{"compound": "MgNaBO3", "space_group": "No. 198", "measured": "MgNaBO3 (C2/c): volume 10.02 Å³/atom (295 K, diffraction)", "method": "r²SCAN", "volume per atom [Å³/atom]": 11.3}